How well do first-principles methods describe RbCuO (I4/mmm)?

Volume: calculated: r²SCAN+U 21.74 Å³/atom; r²SCAN+D3(BJ)-ATM 21.38 Å³/atom; DFT-r2SCAN 21.79 Å³/atom; MACE-MPA-0 (machine-learned potential) 22.95 Å³/atom; DFT-PBEsol 21.33 Å³/atom; r²SCAN+D3(BJ) 21.26 Å³/atom; SevenNet-l3i5 (machine-learned potential) 22.56 Å³/atom; DFT-PBE 22.84 Å³/atom; rev-vdW-DF2 21.83 Å³/atom; PBE+D3(BJ) 21.74 Å³/atom; PW91 22.74 Å³/atom; PET-OMAD-S (machine-learned potential) 21.39 Å³/atom; DFT-HSE06 22.34 Å³/atom; PBEsol+U 21.04 Å³/atom | experiment: 22.04 Å³/atom (diffraction)
Lattice constant a: calculated: DFT-r2SCAN 9.476 Å; DFT-PBEsol 9.381 Å | experiment: 9.541 Å (diffraction)
Lattice constant c: calculated: DFT-r2SCAN 5.822 Å; DFT-PBEsol 5.77 Å | experiment: 5.812 Å (diffraction)